- Na2TlBi (Fm-3m), temperature: 300, doping: 20: r²SCAN with spin-orbit coupling conductivity effective mass at an electron concentration of 10²⁰ cm⁻³ and 300 K 0.11 m_e, hole conductivity effective mass m*c (p = 10²⁰ cm⁻³, T = 300 K) 0.12 m_e
- barium zinc fluoride (Ba2ZnF6) (I4/mmm): PBE0 calculated lowest direct bandgap 8.92 eV, density 5.45 g/cm³, formation energy ΔEcp relative to the most competing phases 26 meV atom⁻¹
- fcc titanium: optB86b-vdW density 4.71 g/cm³, N(EF) 1.699 per eV per atom; vs measured: Ti (P63/mmc): density 4.5 g/cm³ (298 K)
- intermetallic ScPtIn (P-62m): r2SCAN bulk modulus B 120 GPa
- hafnium silicon selenide (P4/nmm): r²SCAN+rVV10 atomic volume 18.1 Å³/atom; vs measured: volume 18.27 Å³/atom (diffraction)
- SrMn2O4 (P21/m): r²SCAN+rVV10 maximum magnetic moment on an individual atom 3.16 μB, magnetization 0.00 T, energetic preference for ferromagnetism over the lowest-lying alternative ordering -90.1 meV per magnetic atom
- ordered K0.5Na0.5CoO2 (I-4): r2SCAN density 3.70 g/cm³, formation energy ΔEcp relative to the most competing phases 103 meV atom⁻¹, cohesive energy (E_coh) 4.27 eV per atom
- yttrium iron oxide (YFe2O4) (R-3m): r2SCAN atomic volume 12.4 Å³/atom